Calculated properties

[r2SCAN meta-GGA] La3Mg4Y in P4/mmm: heat of formation = -0.1 eV atom⁻¹
[RS-DDH] BaSr3O8 in Fmmm, -3% strain along [001], no Poisson relaxation: calculated band-gap energy = 5.4 eV
[HSE06 hybrid DFT] zircon scandium orthovanadate: strong-absorption onset (α = 10 μm⁻¹) = 5.208 eV, reflectance at 589 nm = 12.96 %, optical constant n at 589 nm = 2.125, extinction coefficient κ (λ = 589 nm) = 0.000, optical constant n at 193 nm = 2.517, extinction coefficient κ (λ = 193 nm) = 1.090
[r2SCAN meta-GGA] tellurium(IV) oxide in Ima2, shear strain of +1.5% between the [001] and [100] directions: average nearest-neighbor distance = 1.882 Å, minimum first-shell coordination distance d_min of O = 1.857 Å, longest O bond length in the first coordination shell = 2.119 Å
[r2SCAN meta-GGA] CaNiSi2 in R-3m: calculated band-gap energy = 0.0 eV
[DFT (PBEsol)] IrCoNi2Al4 in Cm: magnetization M = 0.0 μB per atom
[r2SCAN meta-GGA] Ca3Mg2Cu2As4 in P-3m1: heat of formation = -1.0 eV atom⁻¹
[r2SCAN meta-GGA] BaCa4Te3Se2 in Cm, +2.4% biaxial strain in the (010) plane, other dimensions held: orientationally averaged effective hole mass (harmonic average) = 0.428 m0, strain energy = 10.52 meV per atom, direction-averaged in-plane stress σ_ip (positive for tension) = 2.075 GPa
[DFT (PBEsol)] RhNi3Ag4 in R3m: mass per unit volume = 10.56 g/cc, average nearest-neighbor distance = 2.601 Å, a = 2.710 Å, c-axis lattice parameter = 52.69 Å, average Rh-site bond length (12 nearest neighbors) = 2.760 Å
[r2SCAN+rVV10] Ti2GaN in R-3m: DOS within ~0.2 eV of E_F = 0.409 states/eV per atom, average Fermi velocity = 3.433 10⁵ m/s
[evGW0@r2SCAN] Mg4Mo3WN8 in Imm2, (001) plane strained biaxially by -3%: calculated band-gap energy = 1.2 eV
[mBJ] KH2PO3Se in Cm, shear strain of +2.4% between the [100] and [010] directions (remark: doubtful): orientationally averaged effective hole mass (harmonic average) = 3.903 m0
[PBEsol+D3(BJ)] HgGaSbSe in R3m: min. optical phonon freq. at Γ (imag. as negative) = 26.28 cm⁻¹
[r2SCAN meta-GGA] Re3Si in Fm-3m, fixed Ti3Si cell: DOS within ~0.2 eV of E_F = 0.835 states/eV per atom
[DFT (PBEsol)] ZrMoSi in P-62m: aggregate shear-wave velocity V_S = 3.547 km/s, θ_D from elastic constants = 463.4 K
[DFT (PBEsol)] Sr2CoGe in R3m, uniaxial strain ∥ [0001]: +1%: calculated band-gap energy = 0.0 eV
[DFT (PBEsol)] ZrMnIr in Imma, (001) plane strained biaxially by -0.75%: DOS within ~0.2 eV of E_F = 0.974 states/eV per atom, maximum local spin moment = 2.097 μB, strain energy = 1.949 meV per atom, direction-averaged in-plane stress σ_ip (positive for tension) = -2.620 GPa
[DFT-LDA] Sn2Pb2HgS5 in Cm (remark: doubtful: it includes the strain energy of another functional's geometry): heat of formation = -0.6 eV atom⁻¹
[HSEsol] orthorhombic tridymite (silicon dioxide) in C222_1, +2% strain along [100], no Poisson relaxation: calculated E_g (direct) = 7.340 eV [lab value: unstrained SiO2 (P42/mnm): optical gap 8.75 eV (single crystal, 290 K, optical absorption threshold)]
[DFT (PBEsol)] KLi2IrH6 in P-3m1 (remark: without LO-TO splitting): top zone-centre optical mode = 2057 cm⁻¹
[DFT (PBEsol)] Ca5Li2 in C2/c: mass per unit volume = 1.438 g/cc, average nearest-neighbor distance = 3.390 Å, a = 16.98 Å, length of lattice vector b = 5.805 Å, c-axis lattice parameter = 10.26 Å, angle β between the conventional lattice vectors a and c = 101.9 deg
[r2SCAN meta-GGA] WPtNi2Al4 in R3m, +2.25% strain along [11-20], no Poisson relaxation: average nearest-neighbor distance = 2.522 Å, minimum first-shell coordination distance d_min of W = 2.597 Å, longest W bond length in the first coordination shell = 3.064 Å
[LAK] FrKAgAuTe2 in P3m1 (remark: doubtful: it includes the strain energy of another functional's geometry): heat of formation = -0.8 eV atom⁻¹
[SOGGA] NbCuNi in Pma2: DOS within ~0.4 eV of E_F = 1.303 states/eV per atom